| crystal | symmetry | case | lab value | method | remark | result |
|---|---|---|---|---|---|---|
| Sr2TiNbO6 | No. 123 | neutral missing O atom (next to 2 Nb), 30-atom supercell | - | DFT-LDA | - | density of states within about 0.4 eV of the Fermi level 0.268 states/eV per atom |
| MgCd2Zn3O6 | P3m1 | neutral Zn vacancy (site 1 of 3), 36-atom cell | - | DFT-LDA | - | mean outward shift of the defect site's first shell of neighbours 0.303 Å; largest shift of a host atom 0.365 Å |
| cubic scandium nitride | - | - | a = 4.509 Å (diffraction), density = 4.298 g/cm³ (X-ray) | r2SCAN meta-GGA | - | lattice constant a 4.510 Å; density 4.269 g/cm³; mean distance to the nearest neighbour 2.255 Å; mean distance from Sc to its 6 nearest neighbours 2.255 Å |
| BaSn | Cmcm | (001) surface, 9.5 Å film | - | DFT (PBEsol) | - | density of states within about 0.2 eV of the Fermi level 0.921 states/eV per atom |
| W2MoTeS2Se3 | - | 2D slab | - | HSE06 hybrid DFT | doubtful | electron affinity 3.78 eV |
| SnGe3 | R3m | Sb substituting for Ge (next to 4 Ge), under +0.5% of biaxial strain in the (0001) plane ({111} on the underlying cubic axes), 1 in 21 | - | DFT-LDA | - | substitution energy 0.49 eV |
| CoCuAl | F-43m | - | - | DFT (PBEsol) | - | lowest optical phonon at the zone centre (negative if imaginary) 208.6 cm⁻¹ |
| CdZnTe2(110) surface | No. 122 | thickness t = 6.7 Å | - | PW91 | doubtful: it includes the strain energy of another functional's geometry | surface energy 0.24 J/m² |
| InGa2N3 | No. 156 | Ge at the Ga position (site 4 of 4), x_Ge = 25% | - | rSCAN | doubtful | net spin moment of the cell 0.106 μB; largest spin moment on one atom 0.025 μB |
| IrCuAl3 | P3m1 | - | - | DFT (PBE) | - | formation energy -0.59 eV per atom |
| TlGaSeS | Fmmm | - | - | DFT (PBEsol) | - | hole mass (harmonic mean over directions) 0.519 m_e; highest zone-centre vibration of the computed cell 348.5 cm⁻¹ |
| Ga3AlS6 | No. 146 | - | - | r2SCAN meta-GGA | - | lattice constant a 6.115 Å; lattice constant c 16.59 Å |